PBE gives a tantalum substitutional on calcium in CaMgSi in Pnma (on 1 of 8 sublattice sites) (remark: doubtful: it includes the strain energy of another functional's geometry) a substitutional energy of 2.97 eV.

LDA gives a (11$\bar{2}$0) slab of Bi$_2$O$_6$Sr in P$\bar{3}$1m (11.1 Å thin film) an electron affinity (EA) of 6.28 eV.

LDA predicts that ordered Sc$_{0.4}$Ga$_{0.2}$Al$_{0.4}$N in Imm2 (remark: doubtful) has a direction-averaged hole mass m$_h$ (harmonic mean) of 1.018 m_0.

LDA predicts that CdFPZn in P$\bar{6}$m2 has a heat of formation of -0.91 eV atom⁻¹.

PBEsol predicts that a neutral interstitial oxygen atom in AsKMn in P4/nmm (24 atoms per supercell) has a net spin magnetisation per cell of 0.669 μ_B and a maximum spin magnetic moment on a single atom of 3.435 μ_B.

LDA gives PdAuPb4 in I422 a DOS near E$_F$ (about ±0.4 eV) of 0.457 states/eV per atom.

PBE predicts that a (1 1 0) slab of Se$_2$Sn in I$\bar{4}$2d (17.8 Å thin film) has a surface formation energy of 0.41 J m-2.

r2SCAN gives alpha-Fe$_2$O$_3$ in R$\bar{3}$c an a-axis lattice constant of 5.093 angstrom and a c-axis length of 13.77 angstrom. As measured, it has a = 5.038 Å (hematite, powder, natural sample, XRD Rietveld refinement).

HSE06 predicts that a (010) slab of InN$_6$Sc$_2$Y$_3$ (approximately 7 Å in thickness, {110}-oriented in the parent tetragonal frame, aluminum in place of the outermost yttrium) (remark: doubtful: the step to a band edge, which was taken from another method's bands, may not hold here) has an electron affinity (EA) of 4.27 eV.

PBE predicts that a neutral O interstitial in TiWN in P3m1 (27-atom cell) has a largest displacement of a host atom of 0.188 angstrom.

PBEsol gives ThRh2 in P63/mmc a mean atomic volume of 18.4 Å³/atom. In the lab, it shows a volume of 18.09 Å³/atom (diffraction).

BLYP gives the (010) surface of demicheleite-(I) (BiSI) in Pnma (6.3 Å film) an electron affinity (EA) of 3.65 eV. When BiSI (Pnma) is measured, the electron affinity is 4.3 eV (film, nanostructure, UPS ionisation energy minus optical gap).